First-principles data

RhAl (rhodium aluminide) (Pm-3m, no. 221) by PBEsol on rescaled r2SCAN geometries → formation energy -1.09 eV per atom; vs experiment: formation enthalpy -212.7 kJ/mol (powder, direct synthesis calorimetry)